Computed values

Compound	Space group	Case	experiment	Functional	Calculated smallest direct gap [eV]
InGaN2	Pmn21	(100) surface, 10.2 Å film	In0.5Ga0.5N (alloy, wurtzite, P63mc): band gap 1.75 eV (film, 295 K, optical absorption)	SCAN	1.036
ordered InSe0.5S0.5	P63mc	-	-	PBE+D3	0.532
3R-WS2	-	2D sheet, 1L	bulk WS2 (3R, R3m): smallest direct gap 2.06 eV (77 K, A exciton transition energy, exciton binding not added)	PBE+D3(BJ)	1.927
ordered Hf0.5Zr0.5O2	Pmmn	(010) surface plane, 3.6 Å thick layer	-	DFT-LDA	3.562
In4NP2As	R3m	(11-20) surface, 10.1 Å film	-	DFT (PBEsol)	0.478
BN	P-6m2	2D sheet, 3 layers thick	BN (hexagonal (layered), P63/mmc): smallest direct gap 6.42 eV (film, 300 K, photocurrent excitation spectroscopy)	PBE0@PBE	6.670
Sc2TiSiO7	Cm	(010) surface plane, 8.7 Å thick layer	-	DFT (PBE)	3.915
GeSb2Se2Te2	Cm	-	-	r2SCAN+rVV10	0.250
4H-SiC	-	(10-10) surface plane, H-passivated thin film, t = 5.3 Å	bulk SiC (3C, F-43m): smallest direct gap 6.0 eV (298 K)	PBE+D3(BJ)	3.287
Ca2SbBr	P-6m2	-	-	AM05	1.662
ordered Ga0.4Al0.6As	R3m	-	-	LAK	1.756
HfO2	P42/nmc	(100) surface plane, 3.6 Å thick layer	bulk HfO2 (monoclinic, P21/c): smallest direct gap 5.61 eV (powder, 300 K, diffuse reflectance)	rev-vdW-DF2	3.866
Ga3PAs2	Imm2	(010) surface plane, 11.8 Å thick layer	-	GLLB-SC	2.226
Sc2InN3	P-3m1	-	-	DFT-LDA	2.001
ordered AlAs0.5P0.5	P3m1	(11-20) surface plane, 9.8 Å thick layer	-	DFT-LDA	1.703
sphalerite (ZnS)	-	-	band gap 3.6 eV (β, 0 K)	rev-vdW-DF2	1.992
ordered ZnSe0.5Te0.5	P3m1	-	ZnSe0.5Te0.5 (alloy, F-43m): band gap 2.12 eV	PBE+D3	0.577
t-ZrO2	-	(100) surface plane, 9.1 Å thick layer	ZrO2 (tetragonal, P42/nmc): smallest direct gap 5.87 eV (film, nanostructure, 5 nm layers in Al2O3 nanolaminate, Al2O3 absorption subtracted, optical transmission and reflection)	HSE03	4.255
ordered Hf0.5Ti0.5S2	P2/m	-	-	HSE03	1.053
ordered In0.5Ga0.5Se	P-3m1	2D sheet, 2 layers thick	-	DFT-LDA	0.982
Cs2SnBr2I4	Imm2	(110) surface, 13.7 Å film	Cs2SnBr2I4 (alloy, Fm-3m): optical gap 1.4 eV (film, UV-vis-NIR absorption edge)	HSE06@PBE	1.488
Bi2O2Se	I4/mmm	-	-	r2SCAN+rVV10	1.753
Ga2AlP3	P3m1	(11-20) surface plane, 3.9 Å thick layer	-	HSE06@PBE	2.894
SnSi2Ge3	Pmn21	(100) surface, 8.1 Å film, hydrogen-capped	-	HSE06 hybrid DFT	1.841